Q: What does HSE06 give for D019 trititanium aluminide (ε_biax = -0.5% in the (11-20) plane)?
A: The volume is 16.3 Å³/atom.
When unstrained Ti3Al (P63/mmc) is measured, the volume is 16.72 Å³/atom (300 K, diffraction).

Task: estimate the LDA result for PSeCl (space group P21/m, #11).
Answer: volume 21.0 Å³/atom